Simulation summary

* cubic Na3Sb: PBEsol ρ 3.067 g/cm³, average nearest-neighbour interatomic distance 3.225 angstrom, lattice parameter a 7.447 angstrom, ⟨d_NN⟩ (Na site, 8-fold coordination) 3.225 angstrom [measured: Na3Sb (P63/mmc): density 2.69 g/cm³ (X-ray density)]
* BP in Fmm2: rev-vdW-DF2 ρ 2.102 g/cm³, average nearest-neighbour interatomic distance 1.854 angstrom, lattice parameter a 3.216 angstrom, unit cell dimension b 7.389 angstrom, c-axis lattice parameter 5.556 angstrom, ⟨d_NN⟩ (P site, 3-fold coordination) 1.854 angstrom [measured: BP (cubic, F-43m): density 2.97 g/cm³ (theoretical density)]
* YPt2 in Fd-3m: PBEsol ρ 14.53 g/cm³, average nearest-neighbour interatomic distance 2.840 angstrom, lattice parameter a 7.594 angstrom, ⟨d_NN⟩ (Y site, 16-fold coordination) 3.183 angstrom [measured: a = 7.576 Å]
* calcite-type AlBO3: PBEsol ρ 3.587 g/cm³, average nearest-neighbour interatomic distance 1.492 angstrom, lattice parameter a 4.478 angstrom, c-axis lattice parameter 13.72 angstrom, ⟨d_NN⟩ (Al site, 6-fold coordination) 1.926 angstrom [measured: a = 4.464, c = 13.745 Å (diffraction)]
* BAl2As3 in I-4m2: PBEsol ρ 4.076 g/cm³, average nearest-neighbour interatomic distance 2.302 angstrom, lattice parameter a 3.767 angstrom, c-axis lattice parameter 16.62 angstrom, ⟨d_NN⟩ (B site, 4-fold coordination) 2.194 angstrom
* cubic AlAs, -3.6% [110] uniaxial strain: PBEsol ρ 3.754 g/cm³, average nearest-neighbour interatomic distance 2.437 angstrom, shortest As–neighbor distance in the first coordination shell 2.437 angstrom, maximum distance from As to its first-shell neighbors 2.458 angstrom, avg. transverse strain ε_T 0.907 % [measured: unstrained AlAs (zincblende, F-43m): density 3.7 g/cm³ (298 K)]
* MgCu2Ge in Fm-3m: r²SCAN ρ 6.649 g/cm³, average nearest-neighbour interatomic distance 2.629 angstrom, lattice parameter a 6.071 angstrom, ⟨d_NN⟩ (Mg site, 8-fold coordination) 2.629 angstrom
* perovskite MgCNi3, biaxially strained by -1.2% in the (001) plane: PBEsol ρ 6.678 g/cm³, average nearest-neighbour interatomic distance 2.025 angstrom, shortest Mg–neighbor distance in the first coordination shell 2.635 angstrom, maximum distance from Mg to its first-shell neighbors 2.662 angstrom, ε_zz (z normal to the (001) plane) 0.801 %
* Ga2PAs in P3m1: PBEsol ρ 4.775 g/cm³, average nearest-neighbour interatomic distance 2.382 angstrom, lattice parameter a 3.909 angstrom, c-axis lattice parameter 6.448 angstrom, ⟨d_NN⟩ (Ga site, 4-fold coordination) 2.402 angstrom
* ruarsite (RuAsS) in P21/c: PBEsol ρ 7.233 g/cm³, average nearest-neighbour interatomic distance 2.326 angstrom, lattice parameter a 5.886 angstrom, unit cell dimension b 5.872 angstrom, c-axis lattice parameter 5.934 angstrom, β (conventional cell) 111.3 degrees [measured: density 7.08 g/cm³ (ruarsite), a = 5.945, b = 5.92, c = 6.025 Å (X-ray powder diffractometry, on the paper's own axes)]
* Sc3Pt2Au in P-3m1: PBEsol ρ 11.20 g/cm³, average nearest-neighbour interatomic distance 2.816 angstrom, lattice parameter a 4.649 angstrom, c-axis lattice parameter 5.722 angstrom, mean interatomic distance between gold and its 8 nearest neighbouring atoms 2.861 angstrom, mean interatomic distance between platinum and its 8 nearest neighbouring atoms 2.847 angstrom
* zinc-blende ZnSe in F-43m, -1% biaxial strain in the (001) plane: PBEsol ρ 5.418 g/cm³, average nearest-neighbour interatomic distance 2.431 angstrom, shortest Zn–neighbor distance in the first coordination shell 2.431 angstrom, maximum distance from Zn to its first-shell neighbors 2.431 angstrom, ε_zz (z normal to the (001) plane) 1.188 % [measured: unstrained ZnSe (stilleite, cubic, F-43m): density 5.263 g/cm³ (298 K, X-ray cell volume)]
* hcp Tc in P6_3/mmc: PBEsol ρ 11.61 g/cm³, average nearest-neighbour interatomic distance 2.688 angstrom, lattice parameter a 2.725 angstrom, c-axis lattice parameter 4.358 angstrom, ⟨d_NN⟩ (Tc site, 12-fold coordination) 2.706 angstrom [measured: density 11.46 g/cm³ (293 K, macroscopic), a = 2.735, c = 4.391 Å (hexagonal)]
* Li in Im-3m, -1.5% biaxial strain in the (001) plane: PBEsol ρ 0.571 g/cm³, average nearest-neighbour interatomic distance 2.971 angstrom, shortest Li–neighbor distance in the first coordination shell 2.971 angstrom, maximum distance from Li to its first-shell neighbors 2.971 angstrom, ε_zz (z normal to the (001) plane) 2.651 % [measured: unstrained Li (Im-3m): density 0.53 g/cm³]
* In in I4/mmm, biaxially strained by +1.5% in the (001) plane: PBEsol ρ 7.373 g/cm³, average nearest-neighbour interatomic distance 3.274 angstrom, ε_zz (z normal to the (001) plane) -1.940 % [measured: unstrained In (distorted ccp, I4/mmm): density 7.31 g/cm³]
* purple plague (AuAl2) in Fm-3m, biaxially strained by -1% in the (001) plane: PBEsol ρ 7.755 g/cm³, average nearest-neighbour interatomic distance 2.594 angstrom, shortest Al–neighbor distance in the first coordination shell 2.594 angstrom, maximum distance from Al to its first-shell neighbors 2.594 angstrom, ε_zz (z normal to the (001) plane) 1.372 % [measured: unstrained AuAl2 (C1, Fm-3m): density 7.5 g/cm³]
* LiPbF3 in Pm-3m: PBEsol ρ 7.869 g/cm³, average nearest-neighbour interatomic distance 2.086 angstrom, lattice parameter a 3.853 angstrom, ⟨d_NN⟩ (Pb site, 12-fold coordination) 2.725 angstrom
* HfNiGe in F-43m, -2.4% biaxial strain in the (001) plane: PBEsol ρ 10.96 g/cm³, average nearest-neighbour interatomic distance 2.481 angstrom, shortest Ni–neighbor distance in the first coordination shell 2.481 angstrom, maximum distance from Ni to its first-shell neighbors 2.481 angstrom, ε_zz (z normal to the (001) plane) 1.927 %
* wurtzite MgTe: PBEsol ρ 3.775 g/cm³, average nearest-neighbour interatomic distance 2.788 angstrom, lattice parameter a 4.562 angstrom, c-axis lattice parameter 7.413 angstrom, ⟨d_NN⟩ (Mg site, 4-fold coordination) 2.789 angstrom [measured: density 3.85 g/cm³ (wurtzite), a = 4.52, c = 7.33 Å (wurtzite)]
* MoVC2 in R3m: r²SCAN ρ 5.903 g/cm³, average nearest-neighbour interatomic distance 1.967 angstrom, lattice parameter a 3.228 angstrom, c-axis lattice parameter 15.98 angstrom, ⟨d_NN⟩ (V site, 4-fold coordination) 1.953 angstrom
* ScAlN2 in P3m1: PBEsol ρ 3.383 g/cm³, average nearest-neighbour interatomic distance 1.940 angstrom, lattice parameter a 3.327 angstrom, c-axis lattice parameter 5.118 angstrom, ⟨d_NN⟩ (Al site, 4-fold coordination) 1.955 angstrom
* fcc Cu: PBEsol ρ 9.302 g/cm³, average nearest-neighbour interatomic distance 2.522 angstrom, lattice parameter a 3.567 angstrom, ⟨d_NN⟩ (Cu site, 12-fold coordination) 2.522 angstrom [measured: density 8.93 g/cm³ (cubic, 298 K), a = 3.61 Å (cubic)]
* Mo3Ru2Al in P4/mmm: PBEsol ρ 9.853 g/cm³, average nearest-neighbour interatomic distance 2.694 angstrom, lattice parameter a 2.768 angstrom, c-axis lattice parameter 11.37 angstrom, ⟨d_NN⟩ (Mo site, 12-fold coordination) 2.739 angstrom
* MoCu2Al in F-43m: PBEsol ρ 7.869 g/cm³, average nearest-neighbour interatomic distance 2.578 angstrom, lattice parameter a 5.954 angstrom, ⟨d_NN⟩ (Mo site, 8-fold coordination) 2.578 angstrom